Calculated properties

[SevenNet-0+D3(BJ) (machine-learned potential)] Co4ZnMgO8 [F-43m] (remark: without LO-TO splitting): highest phonon wavenumber at q = 0 (without LO–TO splitting) = 681 cm⁻¹
[PET-OMat-S (machine-learned potential)] Al2PAs [Pm] (remark: without LO-TO splitting): highest phonon wavenumber at q = 0 (without LO–TO splitting) = 421 cm⁻¹
[PET-MAD-S 1.6 (machine-learned potential)] SnAgKF6 [F-43m] (remark: without LO-TO splitting): highest phonon wavenumber at q = 0 (without LO–TO splitting) = 564 cm⁻¹
[SevenNet-0 (machine-learned potential)] Hf3AlC [Pm-3m] (remark: without LO-TO splitting): highest phonon wavenumber at q = 0 (without LO–TO splitting) = 391 cm⁻¹
[PBE] WSiC2 [P-4m2] (remark: without LO-TO splitting): highest phonon wavenumber at q = 0 (without LO–TO splitting) = 700 cm⁻¹
[LDA] In2TeSe [R3m] (remark: without LO-TO splitting): highest phonon wavenumber at q = 0 (without LO–TO splitting) = 214 cm⁻¹
[PBEsol] D022 TiAl3 [I4/mmm] (remark: without LO-TO splitting): highest phonon wavenumber at q = 0 (without LO–TO splitting) = 349 cm⁻¹
[GFN1-xTB (tight binding)] Mo3S4Se2, 2D sheet, under an in-plane biaxial strain of +0.5% (remark: without LO-TO splitting): highest phonon wavenumber at q = 0 (without LO–TO splitting) = 387 cm⁻¹
[optB88-vdW] Bi2S3 [R-3m], ε_biax = -1.5% in the (0001) plane (remark: without LO-TO splitting): highest phonon wavenumber at q = 0 (without LO–TO splitting) = 261 cm⁻¹
[PBE] CsCl-type RuTi (remark: without LO-TO splitting): highest phonon wavenumber at q = 0 (without LO–TO splitting) = 219 cm⁻¹
[PBEsol] BaHF [F-43m], at the lattice parameters of SrHF (remark: without LO-TO splitting): highest phonon wavenumber at q = 0 (without LO–TO splitting) = 949 cm⁻¹
[PBE] CaBaSn2O6 [P4/mmm] (remark: without LO-TO splitting): highest phonon wavenumber at q = 0 (without LO–TO splitting) = 758 cm⁻¹
[r2SCAN] PbTlI3 [Cmcm] (remark: without LO-TO splitting): highest phonon wavenumber at q = 0 (without LO–TO splitting) = 105 cm⁻¹
[PBE] Pt3Cu [Pmmm], at 10 GPa (remark: without LO-TO splitting): highest phonon wavenumber at q = 0 (without LO–TO splitting) = 213 cm⁻¹
[PET-OMat-S (machine-learned potential)] Zr3Ge3N8 [R3] (remark: without LO-TO splitting): highest phonon wavenumber at q = 0 (without LO–TO splitting) = 790 cm⁻¹
[PBEsol] CuPt-ordered GaInP2, under 4.5 GPa pressure (remark: without LO-TO splitting): highest phonon wavenumber at q = 0 (without LO–TO splitting) = 379 cm⁻¹; vs observed: GaInP2 (alloy, F-43m) at ambient pressure: highest zone-centre phonon = 372 cm⁻¹ (infrared transmission)
[MACE-MPA-0 (machine-learned potential)] B1 ScP (remark: without LO-TO splitting): highest phonon wavenumber at q = 0 (without LO–TO splitting) = 301 cm⁻¹
[PBE] Al2CuInO4 [P-6m2], at the lattice parameters of InCuGa2O4 (remark: without LO-TO splitting): highest phonon wavenumber at q = 0 (without LO–TO splitting) = 663 cm⁻¹
[r2SCAN+rVV10] WTe2 [R3m] (remark: without LO-TO splitting): highest phonon wavenumber at q = 0 (without LO–TO splitting) = 244 cm⁻¹
[r2SCAN] WO3 [Cmcm] (remark: without LO-TO splitting): highest phonon wavenumber at q = 0 (without LO–TO splitting) = 1008 cm⁻¹
[SevenNet-0 (machine-learned potential)] HgLiPO4 [Pnma] (remark: without LO-TO splitting): highest phonon wavenumber at q = 0 (without LO–TO splitting) = 1020 cm⁻¹
[MACE-MPA-0 (machine-learned potential)] LuYTa2O8 [P2] (remark: without LO-TO splitting): highest phonon wavenumber at q = 0 (without LO–TO splitting) = 783 cm⁻¹
[SevenNet-l3i5 (machine-learned potential)] CSi2O6 [C222] (remark: without LO-TO splitting): highest phonon wavenumber at q = 0 (without LO–TO splitting) = 1220 cm⁻¹
[PET-OMat-S (machine-learned potential)] InAlSb2 [P3m1], on the lattice of InGaSb2 (remark: without LO-TO splitting): highest phonon wavenumber at q = 0 (without LO–TO splitting) = 289 cm⁻¹